Simulation summary

* trigonal tellurium, +0.5% (0001) biaxial strain: PET-MAD-S 1.6 (machine-learned potential) (remark: without LO-TO splitting) maximum zone-center phonon frequency (no LO-TO splitting) 139 1/cm [experimental value: unstrained Te (crystalline tellurium, P3121): highest zone-centre phonon 142 cm⁻¹ (Raman scattering)]
* BiPb2TaO6 [C2/m]: PET-OMat-S (machine-learned potential) (remark: without LO-TO splitting) maximum zone-center phonon frequency (no LO-TO splitting) 722 1/cm
* tetragonal rutile tin dioxide, pressure: 4.5 GPa: PBE (remark: doubtful; without LO-TO splitting) maximum zone-center phonon frequency (no LO-TO splitting) 741 1/cm [experimental value: SnO2 (rutile, P42/mnm) at ambient pressure: highest zone-centre phonon 782 cm⁻¹ (single crystal, B2g, Raman active)]
* Cu2HgSiSe4 [I-4]: MACE-MPA-0+D3(BJ) (machine-learned potential) (remark: without LO-TO splitting) maximum zone-center phonon frequency (no LO-TO splitting) 360 1/cm
* InGa4AlSb6 [P3m1]: PET-MAD-S 1.6 (machine-learned potential) (remark: without LO-TO splitting) maximum zone-center phonon frequency (no LO-TO splitting) 320 1/cm
* Al3PAsSb [Imm2]: LDA (remark: without LO-TO splitting) maximum zone-center phonon frequency (no LO-TO splitting) 405 1/cm
* Bi2Te3 (bismuth telluride) [R-3m]: MACE-MPA-0+D3(BJ) (machine-learned potential) (remark: without LO-TO splitting) maximum zone-center phonon frequency (no LO-TO splitting) 156 1/cm [experimental value: highest zone-centre phonon 134 cm⁻¹ (single crystal, 298 K, A1g Raman mode, bulk, Raman spectroscopy)]
* CuBiN2 [I-42d]: PET-MAD-S 1.6 (machine-learned potential) (remark: without LO-TO splitting) maximum zone-center phonon frequency (no LO-TO splitting) 494 1/cm
* Mg3BiPAs2 [P-6m2], at 1 GPa: r2SCAN (remark: without LO-TO splitting) maximum zone-center phonon frequency (no LO-TO splitting) 440 1/cm
* PtPdSi2 [P21/m]: PET-OMat-S (machine-learned potential) (remark: without LO-TO splitting) maximum zone-center phonon frequency (no LO-TO splitting) 387 1/cm
* ordered GaP0.6As0.4 [R3m]: PBE (remark: without LO-TO splitting) maximum zone-center phonon frequency (no LO-TO splitting) 361 1/cm
* Sn2CGe [Pmn21]: PET-OMAD-S (machine-learned potential) (remark: without LO-TO splitting) maximum zone-center phonon frequency (no LO-TO splitting) 547 1/cm
* Al2Cu [P-3m1], +1.5% biaxial strain in the (11-20) plane: PET-OMat-S (machine-learned potential) (remark: without LO-TO splitting) maximum zone-center phonon frequency (no LO-TO splitting) 324 1/cm
* Mn2FeCo [Pmm2]: MACE-MPA-0 (machine-learned potential) (remark: without LO-TO splitting) maximum zone-center phonon frequency (no LO-TO splitting) 226 1/cm
* In3GaSbP3 [R3m]: PBE (remark: without LO-TO splitting) maximum zone-center phonon frequency (no LO-TO splitting) 295 1/cm
* PbSnTe2 [P4/mmm], +1.5% [100] uniaxial strain: vdW-DF (remark: without LO-TO splitting) maximum zone-center phonon frequency (no LO-TO splitting) 72 1/cm [experimental value: unstrained Pb0.5Sn0.5Te (alloy, cubic rocksalt, Fm-3m): highest zone-centre phonon 41.13 cm⁻¹ (300 K, inelastic neutron scattering)]